Simulation summary

According to HSE06+D3, monoclinic tantalum pentoxide [C2/m, no. 12] has a calculated smallest direct gap of 4.64 eV, a crystal density of 7.71 g/cc and an energy above the lowest-energy combination of other phases of 26 meV per atom. Experimentally, Ta2O5 (Amm2) has a band gap of 4.0 eV (powder, diffuse reflectance). Experimentally, Ta2O5 (phase not stated) has a density of 8.2 g/cm³ (printed as specific gravity).